hexagonal V2GaB in P6_3/mmc
functional: AM05
volume per atom: 12.1 Å³ per atom

hexagonal LuZnGe in P6_3/mmc
functional: SevenNet-l3i5 (machine-learned potential)
volume per atom: 19.4 Å³ per atom

monoclinic Ba4PtAu in C2/m
functional: DFT-LDA
volume per atom: 41.4 Å³ per atom

Zr5SSe9 in P3m1, -1% biaxial strain in the (0001) plane
functional: rVV10
volume per atom: 25.4 Å³ per atom

monoclinic RbKAuP in P2_1/m
functional: r2SCAN meta-GGA
volume per atom: 29.7 Å³ per atom

trigonal Pb5SnS3Te3 in P3m1, uniaxially strained by +2.4% along [0001]
functional: HSE06 hybrid DFT
volume per atom: 30.2 Å³ per atom

tetragonal Ti5CoSi2 in P-4m2
functional: r2SCAN meta-GGA
volume per atom: 14.3 Å³ per atom

rhombohedral Al6GaP4As3 in R3m
functional: PET-OMAD-S (machine-learned potential)
volume per atom: 21.4 Å³ per atom

monoclinic NiVO4 in P2/c, at a pressure of 6 GPa
functional: PET-OMat-S (machine-learned potential)
volume per atom: 9.8 Å³ per atom

MgPtPd2 in P4/mmm
functional: MS-PBEl
volume per atom: 15.0 Å³ per atom

orthorhombic TiWMoCo in Imm2, uniaxially strained by -0.5% along [010]
functional: HSE06 hybrid DFT
remark: doubtful
volume per atom: 14.8 Å³ per atom

rock salt zinc(II) oxide in Fm-3m, uniaxially strained by -1% along [111]
functional: rigid-ion Morse (force field)
volume per atom: 9.0 Å³ per atom
lab value: unstrained ZnO (P63mc): volume = 11.80 Å³/atom (diffraction)

CuZnO2 in P3m1, -2% uniaxial strain along [1-100]
functional: PET-OMat-S (machine-learned potential)
volume per atom: 12.0 Å³ per atom

Cr2FeGaN in P4/mmm
functional: DFT (PBEsol)
volume per atom: 10.6 Å³ per atom

rhombohedral CaIn2CdCl6 in R3
functional: HSE06 hybrid DFT
volume per atom: 29.5 Å³ per atom

Cd6S5Te in R3, at 1.5 GPa
functional: r2SCAN meta-GGA
volume per atom: 26.2 Å³ per atom

hexagonal CaPdO3 in P6_3mc
functional: DFT (PBEsol)
volume per atom: 13.3 Å³ per atom

rhombohedral K3TeO3F3 in R3, under biaxial strain of +3% in the (0001) plane
functional: r2SCAN meta-GGA
volume per atom: 17.5 Å³ per atom

hexagonal BaZnSi in P6_3/mmc, under biaxial strain of +2.4% in the (10-10) plane
functional: DFT (PBEsol)
volume per atom: 26.8 Å³ per atom
lab value: unstrained BaZnSi (P63/mmc): volume = 26.90 Å³/atom (diffraction)

Sr2TaPt4Si3 in P-4m2
functional: r²SCAN+SOC
volume per atom: 18.9 Å³ per atom

monoclinic Lu3ScGe4 in Cm, under biaxial strain of +1% in the (010) plane
functional: DFT (PBEsol)
volume per atom: 20.3 Å³ per atom

In2Ga5PSb6 in R3m, +2.4% uniaxial strain along [0001]
functional: N12
volume per atom: 29.4 Å³ per atom

Nb6FeRh in Pm-3
functional: r2SCAN meta-GGA
volume per atom: 16.6 Å³ per atom

cubic CrRh3 in Pm-3m, under biaxial strain of -1% in the (001) plane
functional: MACE-MPA-0 (machine-learned potential)
volume per atom: 13.7 Å³ per atom